First-principles data

Formula & Space group & System & Method & Remark & Result & experiment \\
\hline
B2 RuAl & Pm-3m & - & DFT (LDA) & - & elastic stiffness coefficient c44 141.7 GPa; Poisson's ratio ν_H in the Hill approximation 0.278; longitudinal wave speed c_L in a polycrystal 6.904 km/s; speed of sound (shear waves, polycrystal) 3.829 km/s; Debye characteristic temperature from elastic data 541.6 K & Poisson's ratio 0.28 (polycrystal, experimental column of Table 8) \\
VN (vanadium nitride) & Fm-3m & - & DFT-PBEsol & - & elastic stiffness coefficient c44 136.9 GPa; Poisson's ratio ν_H in the Hill approximation 0.280; longitudinal wave speed c_L in a polycrystal 9.560 km/s; speed of sound (shear waves, polycrystal) 5.286 km/s; Debye characteristic temperature from elastic data 861.0 K & Debye temperature 527 K (NaCl type, 298 K, diffraction, X-ray Debye-Waller factors); VN (Fm-3m): C44 133 GPa (film, line-focus acoustic microscopy), Poisson's ratio 0.256 (film, VRH average of measured elastic constants) \\
cubic zirconium nitride & - & - & DFT (LDA) & - & elastic stiffness coefficient c44 126.8 GPa; Poisson's ratio ν_H in the Hill approximation 0.252; longitudinal wave speed c_L in a polycrystal 8.222 km/s; speed of sound (shear waves, polycrystal) 4.732 km/s; Debye characteristic temperature from elastic data 690.6 K & C44 138 GPa (295 K, neutron scattering), Poisson's ratio 0.25, Debye temperature 515 K (B1, calorimetric, computed per mole of metal atoms, not per mole of all atoms, low-temperature specific heat) \\
LiZnBiS₄ (lithium zinc bismuth sulfide) & I-4 & 0.5 GPa & MACE-MPA-0+D3(BJ) (machine-learned potential) & doubtful: it relaxed to a cell whose proportions differ from the given one's by over 8% & elastic stiffness coefficient c44 22.76 GPa; Poisson's ratio ν_H in the Hill approximation 0.346; longitudinal wave speed c_L in a polycrystal 3.671 km/s; speed of sound (shear waves, polycrystal) 1.782 km/s; Debye characteristic temperature from elastic data 213.9 K & - \\
wurtzite beryllium oxide & - & - & MACE-MPA-0 (machine-learned potential) & - & elastic stiffness coefficient c44 101.1 GPa & C44 152 GPa (wurtzite (bromellite)) \\
CsTlTiCl₆ (cesium thallium titanium chloride) & P3m1 & - & PET-MAD-S 1.6 (machine-learned potential) & - & elastic stiffness coefficient c44 3.55 GPa; Poisson's ratio ν_H in the Hill approximation 0.268; longitudinal wave speed c_L in a polycrystal 2.288 km/s; speed of sound (shear waves, polycrystal) 1.288 km/s; Debye characteristic temperature from elastic data 139.2 K & - \\
MgSnN2 & R3m & - & DFT-PBE & - & elastic stiffness coefficient c44 44.85 GPa; Poisson's ratio ν_H in the Hill approximation 0.294; longitudinal wave speed c_L in a polycrystal 6.160 km/s; speed of sound (shear waves, polycrystal) 3.327 km/s; Debye characteristic temperature from elastic data 453.7 K & - \\
Sr₂PbTiO₆ (strontium lead titanium oxide) & P4/mmm & - & SevenNet-l3i5 (machine-learned potential) & - & elastic stiffness coefficient c44 63.00 GPa & - \\
In4GaAlSb6 & P3m1 & - & DFT-PBEsol & doubtful & elastic stiffness coefficient c44 18.01 GPa; Poisson's ratio ν_H in the Hill approximation 0.317; Vickers hardness H_V from an empirical formula 2.837 GPa; longitudinal wave speed c_L in a polycrystal 3.585 km/s; speed of sound (shear waves, polycrystal) 1.857 km/s; Debye characteristic temperature from elastic data 193.6 K & - \\
Mg₃Cu₅S₇Se & P3m1 & - & MACE-MPA-0 (machine-learned potential) & - & elastic stiffness coefficient c44 12.52 GPa & - \\
YAlN₂ (yttrium aluminum nitride) & P3m1 & - & PET-OMat-S+D3(BJ) (machine-learned potential) & - & elastic stiffness coefficient c44 17.21 GPa; Poisson's ratio ν_H in the Hill approximation 0.393; longitudinal wave speed c_L in a polycrystal 6.226 km/s; speed of sound (shear waves, polycrystal) 2.619 km/s; Debye characteristic temperature from elastic data 364.6 K & - \\
Hf₄S₄SeTe₃ & R3m & - & PET-MAD-S 1.6 (machine-learned potential) & - & elastic stiffness coefficient c44 20.77 GPa; Poisson's ratio ν_H in the Hill approximation 0.247; longitudinal wave speed c_L in a polycrystal 3.290 km/s; speed of sound (shear waves, polycrystal) 1.906 km/s; Debye characteristic temperature from elastic data 209.8 K & - \\